Computed values

Task: estimate the HISS result for Rh2CuSi2 (P4/mbm).
Answer: computed band gap 0.00 eV

Task: estimate the r2SCAN0 result for BeZn4S4Se (R3m).
Answer: computed band gap 4.07 eV

Q: What does HSE06 give for VMoNbC3 (Imm2)?
A: The computed band gap is 0.00 eV.

Task: estimate the r2SCAN result for ordered KNa0.5Li0.5S0.5Se0.5 (Pmm2).
Answer: computed band gap 3.11 eV

Q: What does PBEsol give for NbGa3 (I4/mmm) (+0.8% uniaxial strain along [001])?
A: The computed band gap is 0.00 eV.

Task: estimate the r2SCAN result for IrN2 (P21/c).
Answer: computed band gap 0.50 eV

Task: estimate the GFN1-xTB (tight binding) result for ordered WZrS3.5Se0.5 (P3m1) (remark: doubtful: it relaxed to a cell whose proportions differ from the given one's by over 8%).
Answer: computed band gap 0.08 eV

Task: estimate the r2SCAN result for HfS2 (Pca21).
Answer: computed band gap 1.49 eV
Experimentally, HfS2 (1T, CdI2-type, P-3m1) has a band gap of 1.99 eV (300 K, optical absorption).